[DFT-r2SCAN] GdMg2Cu9 (space group P6_3/mmc, No. 194): formation energy = -0.16 eV per atom
[DFT-r2SCAN] NdHfIr (space group P4/nmm, No. 129): formation energy = -0.77 eV per atom
[DFT-r2SCAN] Ta5Ge3 (space group I4/mcm, No. 140): formation energy = -0.40 eV per atom
[r2SCAN+rVV10] Ca2Zn5Ge3 (space group Ibam, No. 72): formation energy = -0.40 eV per atom
[DFT-r2SCAN] CaMn3V4O12 (space group Im-3, No. 204): formation energy = -2.57 eV per atom
[DFT-r2SCAN] Li4CuAl3O8 (space group R-3m, No. 166): formation energy = -2.54 eV per atom
[DFT-r2SCAN] TiTaC (space group C2/m, No. 12): formation energy = -0.69 eV per atom
[r2SCAN+rVV10] SrCaGe (space group Pnma): formation energy = -0.74 eV per atom
[DFT-r2SCAN] Nd4PTe3 (space group Cmmm, No. 65): formation energy = -1.76 eV per atom
[r2SCAN+rVV10] BaBi2 (space group P21/m): formation energy = -0.82 eV per atom
[r2SCAN+rVV10] Dy12Ge5S28 (space group P1, No. 1): formation energy = -1.76 eV per atom
[DFT-r2SCAN] Y3Zr5N8 (space group R-3m): formation energy = -1.96 eV per atom
[r2SCAN+rVV10] TiSi2O6 (space group C2/c): formation energy = -3.14 eV per atom
[r2SCAN+rVV10] Ga7Te10 (space group R32, No. 155): formation energy = -0.39 eV per atom [measured: formation enthalpy = -958 kJ/mol (relying on a tabulated enthalpy of Ga₂Te₃, at 298 K, by the electromotive force method)]
[DFT-r2SCAN] double perovskite Ba2LuSbO6: formation energy = -2.96 eV per atom
[DFT-HSE06] Bi2MnScO6 (space group C2/c, No. 15): formation energy = -1.93 eV per atom
[DFT-r2SCAN] FePt3Sb8 (space group P2/m, No. 10): formation energy = -0.37 eV per atom
[DFT-r2SCAN] Ti2AsTe2 (space group R-3m, No. 166): formation energy = -0.92 eV per atom
[r2SCAN+rVV10] BaGdCuSe3 (space group Cmcm): formation energy = -1.84 eV per atom
[r2SCAN+rVV10] Cs2CdS2 (space group Ibam, No. 72): formation energy = -1.22 eV per atom
[DFT-r2SCAN] ordered Zr0.875Ti0.125Pd2Ga (space group Fm-3m, No. 225): formation energy = -0.74 eV per atom
[r2SCAN+U] Ca8Mo15O29(TeO3) (space group P1, No. 1): formation energy = -2.28 eV per atom
[DFT-r2SCAN] GdCu3Al2 (space group Cmmm, No. 65): formation energy = -0.42 eV per atom
[DFT-r2SCAN] CaFe2O4-type CaV2O4: formation energy = -2.87 eV per atom